Calculated properties

Task: estimate the DFT (r2SCAN) result for Ga2GeSe (space group P-4m2).
Answer: volume per atom 24 Å³ per atom

Task: estimate the DFT (r2SCAN) result for URhGa5 intermetallic (space group P4/mmm).
Answer: volume per atom 18 Å³ per atom

Q: What does DFT (r2SCAN) give for barium thorium fluoride (BaThF6) (space group C2)?
A: The volume per atom is 15 Å³ per atom.

Task: estimate the DFT (r2SCAN) result for lanthanum beryllium hydride (LaBe2H7) (space group P1).
Answer: volume per atom 10 Å³ per atom

Q: What does r²SCAN+rVV10 give for cesium cobalt selenide (CsCoSe2) (space group Immm)?
A: The volume per atom is 30 Å³ per atom.

Q: What does r²SCAN+D3 give for Mg2V2O8H3 (space group P1)?
A: The volume per atom is 9 Å³ per atom.

Task: estimate the hybrid DFT (HSE06) result for Rb2PtAs2 (space group Cmcm).
Answer: volume per atom 30 Å³ per atom

Q: What does DFT (r2SCAN) give for Li11N4 (space group P-6m2)?
A: The volume per atom is 12 Å³ per atom.

Q: What does HSEsol give for KLaTe2 (space group R-3m)?
A: The volume per atom is 38 Å³ per atom.
In experiments on KLaTe2 (R-3m), the volume is 38.36 Å³/atom (diffraction).

Task: estimate the DFT (PBEsol) result for HgKBO3 (space group C2/c).
Answer: volume per atom 17 Å³ per atom

Task: estimate the DFT (r2SCAN) result for NaLiMg3Sn2 intermetallic (space group C2/m).
Answer: volume per atom 24 Å³ per atom

Task: estimate the r²SCAN+rVV10 result for NbCaO2N (space group I212121).
Answer: volume per atom 12 Å³ per atom

Task: estimate the DFT (PBE) result for MgFeGe (space group P4/nmm).
Answer: volume per atom 16 Å³ per atom

Task: estimate the DFT (r2SCAN) result for NbCuGa intermetallic (space group Cmcm).
Answer: volume per atom 14 Å³ per atom

Task: estimate the DFT (PBE) result for W3Tc (space group Pm-3n).
Answer: volume per atom 16 Å³ per atom

Q: What does DFT (r2SCAN) give for chromium tungsten fluoride (CrWF6) (space group Fm-3m)?
A: The volume per atom is 15 Å³ per atom.

Q: What does DFT (PBEsol) give for rhombohedral NbKO3?
A: The volume per atom is 13 Å³ per atom.
Measurements on NbKO3 (P4mm) find a volume of 12.98 Å³/atom (diffraction).

Q: What does DFT (r2SCAN) give for calcium iridium antimonide (CaIrSb) (space group Pnma)?
A: The volume per atom is 22 Å³ per atom.

Task: estimate the r²SCAN+rVV10 result for cesium nickel platinum selenide (Cs2NiPt2Se4) (space group Fmmm).
Answer: volume per atom 28 Å³ per atom

Q: What does DFT (r2SCAN) give for strontium iron oxide (Sr4Fe4O11) (space group Pmmm)?
A: The volume per atom is 12 Å³ per atom.
In experiments on Sr4Fe4O11 (Cmmm), the volume is 12.17 Å³/atom (diffraction).

Task: estimate the DFT (r2SCAN) result for magnesium aluminum oxide (MgAl2O4) (space group Pmma).
Answer: volume per atom 10 Å³ per atom
In the lab, MgAl2O4 (Fd-3m) shows a volume of 9.45 Å³/atom (diffraction).

Task: estimate the DFT (r2SCAN) result for calcium copper nitride (CaCuN) (space group P42/mmc).
Answer: volume per atom 15 Å³ per atom

Task: estimate the DFT (r2SCAN) result for MgS2O7 (space group P-1).
Answer: volume per atom 13 Å³ per atom

Q: What does r²SCAN+rVV10 give for Fe2S3 (space group Cmc21)?
A: The volume per atom is 21 Å³ per atom.

Q: What does DFT (r2SCAN) give for VCa2O4Cl (space group Pbcm)?
A: The volume per atom is 15 Å³ per atom.
In the lab, VCa2O4Cl (Pbcm) shows a volume of 15.56 Å³/atom (diffraction).

Task: estimate the r²SCAN+rVV10 result for cesium copper mercury iodide (CsCuHg2I6) (space group P21).
Answer: volume per atom 39 Å³ per atom

Task: estimate the DFT (r2SCAN) result for MnNaHO (space group I212121).
Answer: volume per atom 13 Å³ per atom

Q: What does DFT (r2SCAN) give for KNa2Zn3P3 (space group P63/mmc)?
A: The volume per atom is 21 Å³ per atom.

Q: What does DFT (r2SCAN) give for NaHF5B (space group C2)?
A: The volume per atom is 12 Å³ per atom.

Task: estimate the DFT (PBE) result for monoclinic Nb6C5 (space group C2/m).
Answer: volume per atom 12 Å³ per atom
Experimentally, Nb6C5 (C2/m) has a volume of 12.00 Å³/atom (diffraction).

Q: What does DFT (r2SCAN) give for scandium zirconium cobalt silicide (ScZrCoSi2) (space group C2/m)?
A: The volume per atom is 16 Å³ per atom.

Task: estimate the DFT (r2SCAN) result for K2TiSiO5 (space group P1).
Answer: volume per atom 17 Å³ per atom